DFT results

At the GFN1-xTB (tight binding) level, Co3 Pd1 Si4 (R3, #146) shows an atomic volume of 12.3 Å³ per atom.

According to PET-OMat-S (machine-learned potential), Ge2 Hg3 Mg1 Se8 (C2, #5) has an enthalpy of formation of -0.37 eV per atom.

According to GGA-PBEsol, chalcopyrite AgAlSe₂ (I4̄2d, #122) has a ρ of 5.048 g/cc, an average nearest-neighbor distance of 2.455 Å, a length of lattice vector a of 5.908 Å, a lattice constant c of 11.04 Å and a mean separation ⟨d⟩ between aluminum and its 4 closest neighbors of 2.404 Å. In experiments on it, the density is 5.07 g/cm³ (chalcopyrite, X-ray) and a = 5.968, c = 10.77 Å (chalcopyrite, 298 K).

According to HSE06@PBE, the (100) surface of β-Ga₂O₃ (C2/m, #12) (18.2 Å film) has a computed E_g (direct) of 3.684 eV. Experimentally, bulk Ga2O3 (β, C2/m) has a smallest direct gap of 4.9 eV (ARPES).

At the PBE+D3(BJ) level, a sheet of NiClBr (R3m) (1 layer) shows an energy of cleavage of 0.25 J/m2.

According to GGA-PBE, a neutral lithium interstitial defect (Liᵢ) in Mg1 O3 Zn2 (P3m1, #156) (48-atom cell) has a max. displacement of host atoms of 0.140 Å.

According to optB88-vdW, the (110) surface of C2 Hf1 Ta1 (P4/mmm, #123) (4.5 Å film) has a density of states N(E) averaged over approximately E_F ± 0.2 eV of 0.308 states/eV per atom.

At the r²SCAN level, the (101) surface of O2 Zr1 (P4₂/nmc, #137) (11.8 Å film) shows a surface energy σ of 1.26 J/m2. As measured, O2 Zr1 (tetragonal, P42/nmc) has a mean surface energy of 0.9 J/m² (nanostructure, surface enthalpy, nanocrystalline samples, area from XRD crystallite size, oxide melt solution calorimetry).

At the MACE-MPA-0 (machine-learned potential) level, Ag1 Cu1 Ni4 Te8 (F4̄3m, #216) shows an arithmetic mean of the Voigt and Reuss shear moduli of 15.76 GPa, a Hill Young's modulus E_H of 43.49 GPa, a highest Γ-point phonon frequency of the simulation cell of 216.3 cm⁻¹, an alloy formation enthalpy from the Fd3̄m parent compounds Ni₂AgTe₄ and Ni₂CuTe₄ of 5.380 meV per atom, a ν_H of 0.380 and a polycrystalline longitudinal sound velocity of 3.373 km s⁻¹.

At the HSE level, Al2 Ga1 N3 (Cmc2₁, #36) shows a computed largest E_g near the Fermi energy of 4.620 eV and a computed HOMO-LUMO energy gap ΔE_HL of 4.620 eV. Experiment gives Al2 Ga1 N3 (alloy, P63mc) a band gap of 4.87 eV (film, optical transmittance and reflectance).

According to GGA-PBEsol, substitutional lead on the tin site (Pb_Sn) in Mn3 Sn1 (P6₃/mmc, #194) (25% Pb) has a length of lattice vector a of 5.398 Å, a lattice constant c of 4.255 Å, a mean dopant–neighbour distance over the 12 closest atoms of 2.730 Å and an atomic volume change ΔΩ/Ω_0 of 1.310 %.

At the PET-OMat-S (machine-learned potential) level, substitutional antimony on the selenium site (Sb_Se) (site 3 of 5) in Pt3 Se5 Te1 (P3m1, #156) (1 in 20) (remark: doubtful: it includes the strain energy of another functional's geometry) shows a ΔE_sub of 0.15 eV.

At the PBE+D3(BJ) level, substitutional indium on the tin site (In_Sn) (site 2 of 2) in S8 Sn2 Ti1 Zr1 (P3m1, #156) (1 in 6) shows a length of lattice vector a of 3.592 Å, a lattice constant c of 22.69 Å, a mean dopant–neighbour distance over the 6 closest atoms of 2.602 Å and an atomic volume change ΔΩ/Ω_0 of -0.754 %.

According to DFT-LDA, Ge3 Si1 Sn2 (P3m1, #156) has a density of states N(E) averaged over approximately E_F ± 0.4 eV of 0.064 states/eV per atom.

At the MACE-MPA-0 (machine-learned potential) level, the (001) surface of Pd2Ni3 (Immm) (20.3 Å film) shows a surface energy σ of 1.61 J/m2.

At the GGA-PBE level, the (001) surface of orthorhombic IrSi (9.4 Å film) (remark: doubtful: it includes the strain energy of another functional's geometry) shows a surface energy σ of 2.41 J/m2.

According to r²SCAN, a neutral bismuth-site vacancy (V_Bi) in Bi1 Rh2 (Fm3̄m, #225) (24-atom cell) has an average nearest-neighbor outward relaxation at the defect site of -0.483 Å and a max. displacement of host atoms of 1.028 Å.

At the r²SCAN level, the (112̄0) surface of N3 Nb2 Ta1 (P6̄m2, #187) (8.8 Å film) shows a density of states N(E) averaged over approximately E_F ± 0.2 eV of 0.513 states/eV per atom.

According to GGA-PBE, Ge2 Hf2 Ni1 Pt1 (P4̄m2, #115) (remark: doubtful: it includes the strain energy of another functional's geometry) has an enthalpy of formation of -0.88 eV per atom.

According to revPBE, FeCo (Pm-3m) has a largest single-site spin moment (m_max) of 2.651 Bohr magnetons. Measurements on it find an ordered moment of 3 μB (B2, for Fe, ordered alloy, approximate value, polarised neutron diffraction).

At the r²SCAN level, substitutional gallium on the germanium site (Ga_Ge) in Ge1 Si1 W1 (I4mm, #107) (1 in 9) shows a density of states N(E) averaged over approximately E_F ± 0.4 eV of 0.202 states/eV per atom.

According to MACE-MPA-0 (machine-learned potential), Ge1 O8 Si1 Sn2 (C2, #5) has a bulk modulus K of 17 GPa.

According to GGA-PBEsol, a neutral oxygen-site vacancy (V_O) (site 3 of 5) in K2 Nb1 O6 Ta1 (Pm, #6) (30-atom cell) (remark: doubtful: the moment doesn't fit the electron count, so bands are partly filled on this k-mesh) has a total spin magnetic moment of the cell of 0.653 Bohr magnetons and a largest single-site spin moment (m_max) of 0.192 Bohr magnetons.

According to PET-OMat-S (machine-learned potential), the (101̄0) surface of C14 ScMn₂ (P6₃/mmc, #194) (8.4 Å film) has a surface energy σ of 1.76 J/m2.